At the GW (G₀W₀@PBEsol) level, wurtzite ZnS (P6₃mc) (uniaxial strain ε = +1.5% along [0001]) shows a computed lowest direct bandgap of 3.292 eV. In the lab, unstrained ZnS (2H, P63mc) shows a band gap of 3.91 eV (2 K, gap at Gamma).

At the HSE06@PBE level, sillimanite (Al₂SiO₅) (Pnma) (uniaxial strain ε = +2% along [001]) shows a computed lowest direct bandgap of 7.054 eV. When unstrained Al2SiO5 (Pnma) is measured, the band gap is 9.1 eV (single crystal, XPS valence edge plus core-level electron energy loss onset).

At the PBE0 level, zinc-blende ZnSe ((111)-plane biaxial strain: +1%) shows a computed lowest direct bandgap of 2.547 eV. In the lab, unstrained ZnSe (zincblende, F-43m) shows a band gap of 2.71 eV (300 K).

At the r²SCAN+D3(BJ)-ATM level, La2Ti2O7 (Cmc21) shows a computed lowest direct bandgap of 3.392 eV. Experimentally, La2Ti2O7 (P21) has an optical gap of 4.0 eV.

According to PBE+D3, InAl₇P₈ (R3m) has a computed lowest direct bandgap of 1.966 eV.

According to LAK, a sheet of SnPbSe₂ (remark: doubtful: it relaxed to a cell whose proportions differ from the given one's by over 8%) has a computed lowest direct bandgap of 1.864 eV.

According to PBE, a sheet of WO₂ has a computed lowest direct bandgap of 1.994 eV.

At the PBE0@PBE level, defect chalcopyrite CdAl₂Te₄ (I-4) (uniaxial strain ε = +2% along [100]) shows a computed lowest direct bandgap of 2.885 eV.